DFT results

Formula & Symmetry & System & Method & Remark & Result & experiment \\
\hline
MnRuPd2 & Pmmm & - & GGA-PBE & not the ground state & density ρ 10.49 g/cm³; mean nearest-neighbor separation 2.708 Å; unit-cell edge length a 2.759 Å; b-axis length 3.890 Å; lattice constant c 5.444 Å; average of the 12 shortest interatomic distances from the Ru site 2.739 Å & - \\
tetragonal Al$_{2}$AgCo & P4/mmm & spins alternating (110) planes & GGA-PBEsol & - & density ρ 6.721 g/cm³; mean nearest-neighbor separation 2.543 Å & - \\
hexagonal Co$_{3}$Cr$_{3}$Ge$_{2}$ & P$\bar{6}$m2 & - & GGA-PBE & - & density ρ 8.513 g/cm³; mean nearest-neighbor separation 2.513 Å; unit-cell edge length a 5.075 Å; lattice constant c 4.180 Å; average of the 12 shortest interatomic distances from the Co site 2.542 Å & - \\
Ga4Al3Sb3As4 & R3m & - & GGA-PBE & - & density ρ 4.603 g/cm³; mean nearest-neighbor separation 2.533 Å; unit-cell edge length a 4.209 Å; lattice constant c 72.27 Å; average of the 4 shortest interatomic distances from the Sb site 2.643 Å & - \\
orthorhombic Al$_{6}$GaNAs$_{6}$ & Imm2 & - & GGA-PBE & - & density ρ 3.913 g/cm³; mean nearest-neighbor separation 2.376 Å; unit-cell edge length a 3.936 Å; b-axis length 3.936 Å; lattice constant c 38.09 Å; average of the 4 shortest interatomic distances from the N site 2.095 Å & - \\
trigonal Ge$_{3}$As$_{4}$ & P31c & - & GGA-PBEsol & - & density ρ 5.055 g/cm³; mean nearest-neighbor separation 2.468 Å; unit-cell edge length a 10.32 Å; lattice constant c 7.380 Å; average distance from the As site to its first coordination shell 2.571 Å & - \\
orthorhombic Al$_{4}$MoTi & Amm2 & - & GGA-PBE & - & density ρ 4.484 g/cm³; mean nearest-neighbor separation 2.678 Å; unit-cell edge length a 3.966 Å; b-axis length 3.881 Å; lattice constant c 12.11 Å; average of the 12 shortest interatomic distances from the Mo site 2.813 Å & - \\
Co3NiTi2 & Amm2 & - & GGA-PBEsol & - & density ρ 7.883 g/cm³; mean nearest-neighbor separation 2.443 Å; unit-cell edge length a 3.626 Å; b-axis length 3.527 Å; lattice constant c 10.91 Å; average of the 12 shortest interatomic distances from the Ti site 2.574 Å & - \\
orthorhombic SnAu$_{6}$Ge & Pmm2 & - & GGA-PBE & - & density ρ 14.94 g/cm³; mean nearest-neighbor separation 2.914 Å; unit-cell edge length a 5.025 Å; b-axis length 5.971 Å; lattice constant c 5.087 Å; average of the 12 shortest interatomic distances from the Au site 3.001 Å & - \\
tetragonal AuInSe & P4/mmm & - & GGA-PBE & - & density ρ 7.479 g/cm³; mean nearest-neighbor separation 2.796 Å; unit-cell edge length a 3.744 Å; average of the 4 shortest interatomic distances from the Au site 2.647 Å & - \\
hexagonal GaInS$_{2}$ & P6$_{3}$mc & - & PBE+D3(BJ) & - & density ρ 4.332 g/cm³; mean nearest-neighbor separation 2.445 Å; unit-cell edge length a 3.727 Å; lattice constant c 15.85 Å; average of the 3 shortest interatomic distances from the S site 2.445 Å & - \\
NaGaTe2 & I4/mcm & - & GGA-PBEsol & - & density ρ 5.228 g/cm³; mean nearest-neighbor separation 2.832 Å; unit-cell edge length a 8.093 Å; lattice constant c 6.749 Å; average of the 4 shortest interatomic distances from the Ga site 2.651 Å & a = 8.22 Å \\
SiSn & Fm-3m & - & r²SCAN & - & density ρ 5.501 g/cm³; mean nearest-neighbor separation 2.809 Å; unit-cell edge length a 5.617 Å; minimum pair distance r$_{min}$ around Sn sites 2.809 Å & - \\
rhombohedral Ga$_{3}$GdO$_{6}$ & R3 & - & GGA-PBE & - & density ρ 6.872 g/cm³; mean nearest-neighbor separation 1.991 Å; unit-cell edge length a 5.275 Å; lattice constant c 13.91 Å; average of the 6 shortest interatomic distances from the Gd site 2.344 Å & - \\
tetragonal Ti$_{3}$HfSe$_{8}$ & I$\bar{4}$2m & - & GGA-PBEsol & - & density ρ 6.138 g/cm³; mean nearest-neighbor separation 2.504 Å; unit-cell edge length a 6.288 Å; lattice constant c 13.05 Å; average distance from the Ti site to its first coordination shell 2.718 Å & - \\
monoclinic TiSiO$_{4}$ & P2$_{1}$ & - & GGA-PBEsol & - & density ρ 1.886 g/cm³; mean nearest-neighbor separation 1.653 Å; unit-cell edge length a 5.588 Å; b-axis length 9.111 Å; lattice constant c 5.589 Å; conventional-cell β 120.0 deg & - \\
cubic Ca$_{3}$GeAs & Pm$\bar{3}$m & - & GGA-PBE & - & density ρ 2.667 g/cm³; mean nearest-neighbor separation 2.980 Å; unit-cell edge length a 5.504 Å; average of the 6 shortest interatomic distances from the As site 2.752 Å & - \\
BaMgOSe & Pm & - & GGA-PBE & - & density ρ 4.423 g/cm³; mean nearest-neighbor separation 2.291 Å; unit-cell edge length a 7.133 Å; b-axis length 3.908 Å; lattice constant c 13.85 Å; conventional-cell β 93.68 deg & - \\
trigonal Al$_{2}$GaBr$_{9}$ & P$\bar{3}$m1 & - & GGA-PBE & - & density ρ 3.463 g/cm³; mean nearest-neighbor separation 2.540 Å; unit-cell edge length a 7.249 Å; lattice constant c 8.879 Å; average of the 2 shortest interatomic distances from the Br site 2.563 Å & - \\
cubic TiPt & P2$_{1}$3 & - & r²SCAN & doubtful & density ρ 12.47 g/cm³ & - \\
Mg2GeZnO4 & R3m & - & GGA-PBE & - & density ρ 4.852 g/cm³; mean nearest-neighbor separation 2.172 Å; unit-cell edge length a 3.092 Å; lattice constant c 31.07 Å; average of the 6 shortest interatomic distances from the Ge site 2.366 Å & - \\
monoclinic Sc$_{3}$BN$_{4}$ & C2/m & - & GGA-PBEsol & - & density ρ 4.167 g/cm³; mean nearest-neighbor separation 2.022 Å; unit-cell edge length a 10.08 Å; b-axis length 2.926 Å; lattice constant c 5.470 Å; conventional-cell β 94.55 deg & - \\
15R-ZnS & - & - & GGA-PBEsol & - & density ρ 4.205 g/cm³; mean nearest-neighbor separation 2.320 Å; unit-cell edge length a 3.787 Å; lattice constant c 46.47 Å; minimum pair distance r$_{min}$ around Zn sites 2.319 Å & a = 3.82, c = 46.8 Å (15R, hexagonal axes); ZnS (wurtzite, P63mc): density 4088 kg/m³ (298 K) \\
rhombohedral Ga$_{2}$TiScO$_{6}$ & R3 & - & GGA-PBEsol & - & density ρ 5.218 g/cm³; mean nearest-neighbor separation 1.954 Å; unit-cell edge length a 5.132 Å; lattice constant c 13.74 Å; average of the 6 shortest interatomic distances from the Ti site 2.040 Å & - \\